Simulation summary

| Compound | Space group | Case | Method | Remark | Result | observed |
|---|---|---|---|---|---|---|
| Pb5SSe2Te2 | R3m | - | HSE06 | - | computed band gap 0.9 eV | - |
| tetragonal GaGeNaSe4 | I-4, No. 82 | - | SCAN | - | ΔH_f -0.7 eV atom⁻¹ | - |
| tetragonal BiCu2LaO2S2 | P4mm, No. 99 | - | LDA | doubtful | hole effective mass (harmonic mean over directions) 1.377 mₑ | - |
| TiAuAl | P-6m2 | - | HSE06 | - | density of states within about 0.2 eV of the Fermi energy 0.435 states/eV per atom; average band velocity magnitude at E_F 5.539 10⁵ m/s | - |
| CsKNaAs | P-3m1 | - | LDA | - | computed band gap 0.4 eV | - |
| orthorhombic AsB4PSb2 | Amm2, No. 38 | - | PET-MAD-S 1.6+D3(BJ) (machine-learned potential) | - | Debye temperature from elastic constants 590.2 K | - |
| orthorhombic C3V4 | Cmmm, No. 65 | - | GFN1-xTB (tight binding) | - | K_0 173 GPa | - |
| Ga2Sc3N5 | R3m | - | r2SCAN | - | frequency of the lowest Γ-point optical mode (negative values denote imaginary frequencies) 57.69 cm⁻¹; average high-frequency dielectric constant 6.152; direction-averaged n(0) 2.480; refractive index difference n_e − n_o -0.066 | - |
| monoclinic Se3Ti | P21/m, No. 11 | +2.4% shear strain between [010] and [100] | HSE06+D3(BJ) | - | computed band gap 0.5 eV | - |
| TaP | I41md | -2.4% uniaxial strain along [110], other dimensions held | PET-MAD-S 1.6+D3(BJ) (machine-learned potential) | - | frequency of the lowest Γ-point optical mode (negative values denote imaginary frequencies) 138.9 cm⁻¹ | - |
| Ge2PtSe5S | Cm | - | rVV10 | - | maximum phonon frequency at Γ (simulation cell) 288.0 cm⁻¹; mixing energy relative to Ge2PtS6 and Ge2PtSe6 in the C2/m structure 10.76 meV/atom | - |
| trigonal F2Fr3H | P-3m1, No. 164 | - | PBEsol | - | computed band gap 2.4 eV | - |
| Mg4IrCu | I422 | at 7.5 GPa | r2SCAN | - | ΔV/V -8.164 % | - |
| β-BaF6Zr | - | +3% biaxial strain in the (001) plane, other dimensions held | HSE06 | - | computed band gap 8.6 eV | - |
| triclinic BF4H3O | P-1, No. 2 | at 1.5 GPa | rVV10 | - | mean atomic volume 8 Å³ per atom | BF4H3O (P-1) at ambient pressure: volume = 9.84 Å³/atom (diffraction) |
| tetragonal Ge3Nb4Ni4Si | I4mm, No. 107 | +1.5% uniaxial strain along [110] | r2SCAN | - | density of states within about 0.4 eV of the Fermi energy 0.700 states/eV per atom; energy relative to the unstrained structure 1.863 meV/atom; uniaxial stress σ (positive in tension) 2.673 GPa | - |
| rhombohedral GeMgN2 | R3m, No. 160 | - | PET-MAD-S 1.6 (machine-learned potential) | - | mean atomic volume 12 Å³ per atom | - |
| orthorhombic MgO4Se | Pmn21, No. 31 | - | r²SCAN+D3(BJ) | - | electron band mass 0.51 mₑ | - |
| orthorhombic CSiW2 | Imm2, No. 44 | - | r2SCAN | - | calculated density 13.25 g/cm³; mean distance to the closest neighbouring atom 2.275 Å; C–neighbour distance averaged over the 6 closest atoms 2.341 Å; Si–neighbour distance averaged over the 6 closest atoms 2.446 Å | - |
| CaCuRuSi2 | I-4m2 | - | rSCAN | doubtful: it includes the strain energy of another functional's geometry | ΔH_f -0.5 eV atom⁻¹ | - |
| tetragonal TaW3 | P4/mmm, No. 123 | - | r2SCAN | - | a-axis lattice constant 3.195 Å; c-axis lattice parameter 6.405 Å; calculated density 18.61 g/cm³; mean distance to the closest neighbouring atom 2.759 Å | - |
| Pb4CdS5 | R-3m | - | PET-MAD-S 1.6 (machine-learned potential) | without LO-TO splitting | top zone-centre optical mode 259 cm⁻¹ | - |
| monoclinic Hg4Mg2SSe5 | Cm, No. 8 | +1.5% biaxial strain in the (100) plane | r2SCAN | - | computed band gap 0.6 eV | - |
| tetragonal Cu2PdPt5 | I4/mmm, No. 139 | - | PET-OMat-S (machine-learned potential) | - | K_0 203 GPa | - |